First-principles data

Formula & Space group & Case & Theory & Result & lab value \\
\hline
TiTa$_{3}$Ni$_{12}$ & Fmm2 & - & DFT-r2SCAN & mass per unit volume 11.33 g/cm3; ΔE vs. competing phases 17 meV/atom; cohesive energy (E$_{coh}$) 5.63 eV/atom; total DOS at the Fermi energy 0.67 per eV per atom & - \\
(001)-oriented V$_{18}$PtSi$_{18}$As$_{17}$ surface & P4mm & - & DFT-r2SCAN & E$_{surf}$ 1.02 J/m^2 & - \\
carborundum (SiC) & P3 & - & DFT-r2SCAN & V/N 10.4 Å³ per atom & SiC (27-layer polytype, R3m): volume = 10.34 Å³/atom (diffraction) \\
KNbO$_{2}$ & P$\bar{6}$m2 & - & r²SCAN+rVV10 & V/N 12.5 Å³ per atom & - \\
LiCuSi$_{2}$B$_{12}$ & Cc & - & DFT-r2SCAN & magnetic moment 0.00 μB/atom & - \\
(31$\bar{4}$2)-oriented Rh$_{2}$Ge$_{3}$Te$_{3}$ surface & R$\bar{3}$ & - & DFT-r2SCAN & E$_{surf}$ 0.89 J/m^2 & - \\
ordered HfPtSn$_{0.5}$Ge$_{0.5}$ & R3m & - & a learned potential, quasi-harmonic to first order, on a structure that the potential relaxed and DFT didn't & orientationally averaged coefficient of linear thermal expansion α at 300 K from a machine-learned interatomic potential 6.5 10⁻⁶/K; linear thermal expansivity α averaged over 300–1000 K with a machine-learned force field 6.7 10⁻⁶/K; Grüneisen parameter γ at 300 K (MLIP) 1.57; thermal pressure coefficient at 300 K from a machine-learning potential 3.11 MPa/K; a-axis CTE at 300 K (MLIP) 6.5 10⁻⁶/K; coefficient of thermal expansion in the b direction at 300 K calculated with a machine learning interatomic potential 6.5 10⁻⁶/K & - \\
hexagonal AgBa$_{2}$Li$_{2}$AsTe$_{2}$ & P6$_{3}$/mmc & - & r²SCANh & V/N 29.8 Å³ per atom & - \\
Zn$_{3}$Mn$_{2}$Ta$_{6}$O$_{20}$ & P1 & neutral oxygen vacancy, O-rich chemical potentials & r²SCAN+U & energy of formation 5.19 eV & - \\
CsNi$_{4}$CuSnS$_{2}$ & P4/mmm & - & r²SCAN+rVV10 & magnetic moment 0.00 μB/atom & - \\
Ca2Sb2O7 & Fd-3m & - & HSEsol & computed lowest direct bandgap 1.75 eV; mass per unit volume 5.36 g/cm3; ΔE vs. competing phases 29 meV/atom & - \\
AuP$_{5}$O$_{13}$ & Pc & - & r²SCAN+rVV10 & mass per unit volume 3.90 g/cm3; ΔE vs. competing phases 34 meV/atom; cohesive energy (E$_{coh}$) 5.06 eV/atom & - \\
Be$_{3}$(SH)$_{2}$Se$_{2}$ & Fdd2 & - & r²SCAN+rVV10 & magnetic moment 0.00 μB/atom & - \\
Cu$_{2}$Ti$_{3}$O$_{7}$ & P$\bar{1}$ & - & DFT-r2SCAN & ΔE vs. competing phases 38 meV/atom & - \\
ThNi$_{2}$Si$_{2}$ & I4/mmm & - & DFT-r2SCAN & B$_{0}$ 160 GPa & - \\
AlZr$_{3}$Ti$_{5}$WO$_{20}$ & P$\bar{1}$ & - & DD-r²SCANH with spin-orbit coupling & computed VBM–CBM gap 2.08 eV & - \\